Simulation summary

1. Ta₂CaO₆ [No. 136]: r2SCAN meta-GGA average volume per atom 12.6 Å3/atom [observed: Ta2CaO6 (Pnma): volume = 12.41 Å³/atom (diffraction)]
2. rhombohedral KNbO3 [R3m]: at 0 K, r²SCAN largest clamped electro-optic coefficient 40.38 pm/V, maximum ratio of clamped n³r to the dielectric constant in the field direction 14.57 pm/V, clamped (n³r)_max 426.0 pm/V
3. BiAgTe₂ [No. 160], temperature: 300, bands: hse06, doping: 20: Boltzmann transport at a constant relaxation time (r²SCAN's bands fitted to HSE06's, with spin-orbit coupling) thermopower at 300 K for hole doping of 10²⁰ cm⁻³ within the constant scattering time approximation 154 μV/K, conductivity effective mass at a hole concentration of 10²⁰ cm⁻³ and 300 K 0.63 m0, p-type Fermi surface complexity factor N_v*K* at 10²⁰ cm⁻³ and 300 K 3.2, (S²σ)_max for hole doping (CRTA, τ = 10 fs, T = 300 K) 13.7 μW/(cm K²), doping-optimized p-type power factor along the most favorable axis at 300 K for a 10 fs scattering time 15.2 μW/(cm K²), p-type power factor anisotropy at 300 K (best-axis peak over worst-axis value at the same doping) 1.4
4. BaMnF6 [R-3m]: r2SCAN meta-GGA (remark: the magnetic order is undecided) net spin moment 0.00 μ_B/atom
5. ScAlF6 [R-3], temperature: 300: Boltzmann equation in PET-MAD, on a structure that the potential relaxed and DFT didn't off-diagonal share of the lattice thermal conductivity at 300 K in an MLIP-based BTE calculation 8.20 %, fractional four-phonon scattering rate Γ_4/Γ_tot of heat-carrying phonons at 300 K from the Boltzmann transport equation (BTE) using an ML interatomic potential 14.5 %, phonon mean free path at 50% cumulative lattice thermal conductivity at 300 K (BTE, machine-learning potential) 5.3 nm, BTE-calculated a-axis lattice thermal conductivity κ_L at T = 300 K using a machine learning potential (MLP) 4.75 W/(m K), lattice thermal conductivity κ_b at 300 K from BTE calculations with an ML potential 4.75 W/(m K), c-axis phonon thermal conductivity κ_ph at T = 300 K (Boltzmann transport equation, MLFF) 6.13 W/(m K)
6. Si₇C₉ [No. 156]: r²SCAN+rVV10 shear elastic modulus 211 GPa, Young modulus 491 GPa
7. GeO₂ [No. 205], (111) surface: r2SCAN meta-GGA E_surf 0.81 J m⁻²
8. Tl₅IBr₈ [No. 82]: r²SCAN+rVV10 shear elastic modulus 5 GPa, Young modulus 14 GPa
9. Ti4Ge2N7 [R-3m]: r2SCAN meta-GGA ΔR between polarizations at 555 nm 0 points
10. BiCu2O4 [Imma]: r²SCAN+U average volume per atom 12.5 Å3/atom
11. NbKTe₂ [No. 187]: r²SCAN+rVV10 net spin moment 0.00 μ_B/atom
12. RuTcY [No. 38], (100) surface: r2SCAN meta-GGA E_surf 1.92 J m⁻²